First-principles data

According to WC, NaLiS2 (space group P63/mmc, hexagonal) has an energy of formation of -1.0 eV per atom.

According to WC, L12 TiPd3 (remark: doubtful) has a density of states within about 0.2 eV of the Fermi level of 0.328 states/eV per atom.

At the DFT (PBEsol) level, In3PAs2 (space group P3m1, trigonal) shows a volume of 27 Å³ per atom.

According to SevenNet-0 (machine-learned potential), Fe4PtNi5 (space group P2/m, monoclinic) (-3% biaxial strain in the (100) plane) has a volume of 11 Å³ per atom.

According to DFT (PBEsol), In3Ga2AlP6 (space group P3m1, trigonal) has a hole mass (harmonic mean over directions) of 0.240 m_e.

At the PBE+D3(BJ) level, W3MoTe8 (space group Pm, monoclinic) (-1% uniaxial strain along [100]) shows a density of states within about 0.4 eV of the Fermi level of 0.299 states/eV per atom, an energy relative to the unstrained cell of 1.086 meV/atom and a uniaxial stress, positive in tension of -1.456 GPa.

According to DFT (PBEsol), rutile TiO2 (space group P42/mnm) has an elastic constant C33 of 500.1 GPa, an elastic constant C44 of 120.1 GPa and a Poisson's ratio (Hill average) of 0.289. In the lab, it shows a C33 of 483.95 GPa (rutile, single crystal, 298 K), a C44 of 124.43 GPa (rutile, single crystal, 298 K) and a Poisson's ratio of 0.28 (296 K, purity 99.6%, sample density 4.01 g/cm3).

According to PBE+D3, Cu2InAlO4 (space group P-6m2, hexagonal) (at 4 GPa) (remark: doubtful: the differences between the cells may be largely numerical noise or rounding) has a hole mass (harmonic mean over directions) of 1.521 m_e.

According to PET-OMat-S (machine-learned potential), Th2BiN2 (space group I4/mmm) has an energy of formation of -1.5 eV per atom.

At the DFT (PBE) level, RhCo (space group P-6m2) (+2% biaxial strain in the (0001) plane, other dimensions held) shows a mean distance to the nearest neighbour of 2.619 Å, a shortest distance from Rh to its first shell of neighbours of 2.619 Å and a longest distance from Rh to its first shell of neighbours of 2.713 Å.

At the DFT (r2SCAN) level, Ba2TiSnO6 (space group P4/mmm, tetragonal) (+1% uniaxial strain along [001]) shows a volume of 14 Å³ per atom.

According to DFT-LDA, B2 TiRu (space group Pm-3m) has a volume of 14 Å³ per atom. As measured, TiRu (Pm-3m) has a volume of 14.42 Å³/atom (diffraction).